Calculated properties

[MACE-MPA-0+D3(BJ) (machine-learned potential)] BiSbSTe2 (R3m, #160): bulk modulus K = 34 GPa
[PBE] Mo4GaSe8 (F-43m, #216) (remark: doubtful): density of states N(E) averaged over approximately EF ± 0.4 eV = 0.375 states/eV per atom, spin polarization near the Fermi level = -24.79 %
[SevenNet-0 (machine-learned potential)] Mn2NiZnAl4 (Pmmm, #47): cell volume per atom = 13 Å³/atom
[PET-OMat-S (machine-learned potential)] CrReO6 (P4mm) (remark: doubtful: it relaxed to a cell whose proportions differ from the given one's by over 8%): softest optical mode frequency at q = 0 (negative if unstable) = -137.2 1/cm
[PBE] ZrSiO4 (zirconium silicate) (I41/amd, #141), -1.5% uniaxial strain along [110]: softest optical mode frequency at q = 0 (negative if unstable) = 133.1 1/cm, mean electronic dielectric constant ε∞ = 4.164, mean long-wavelength refractive index = 2.041 [experiment: unstrained ZrSiO4 (zircon, I41/amd): electronic permittivity = 3.84 (at optical frequencies, approximate), refractive index = 1.94 (single crystal, at 589 nm)]
[PBE] BaSrHfZrO6 (P42/mmc, #131) (remark: doubtful: it includes the strain energy of another functional's geometry): ΔE relative to the F-43m configuration = 0.303 meV atom⁻¹
[PBE] ZnTe (zinc telluride), -0.8% uniaxial strain along [001]: cell volume per atom = 29 Å³/atom [experiment: unstrained ZnTe (F-43m): volume = 28.22 Å³/atom (diffraction)]
[r²SCAN] K2SbNbO6 (Pm), +4.5% shear strain between [100] and [010] (remark: doubtful): computed band gap Eg = 1.2 eV
[PET-OMat-S (machine-learned potential)] ZrTa2IrCo8 (Cm, #8) (remark: without LO-TO splitting): maximum zone-center phonon frequency (no LO-TO splitting) = 266 1/cm
[r²SCAN] V2C (divanadium carbide) (Fd-3m, #227): density of states N(E) averaged over approximately EF ± 0.4 eV = 0.910 states/eV per atom
[PBE] ZrTaGe2 (Pmmm), on the lattice of ZrTaSi2: density of states N(E) averaged over approximately EF ± 0.2 eV = 0.499 states/eV per atom, Voigt–Reuss–Hill shear modulus = 70.66 GPa, VRH Young's modulus = 186.9 GPa, VRH Poisson's ratio = 0.322, aggregate compressional wave velocity VP = 5.136 km s⁻¹, speed of sound (shear waves, polycrystal) = 2.629 km s⁻¹
[LDA] Ba2BiTaO6 (I4/m, #87), on the lattice of Sr2BiTaO6: me* = 0.54 mₑ